Computed values

| Crystal | Symmetry | System | Functional | Volume [Å³/atom] | observed |
|---|---|---|---|---|---|
| BaPd2Sn2 | C2/m, no. 12 | uniaxial [100] strain of +1.6% | MACE-MPA-0 (machine-learned potential) | 26 | - |
| SiBr4 | I-43m | - | CHGNet 0.3.0+D3(BJ) (machine-learned potential) | 37 | SiBr4 (P21/c): volume = 33.91 Å³/atom (147 K, diffraction) |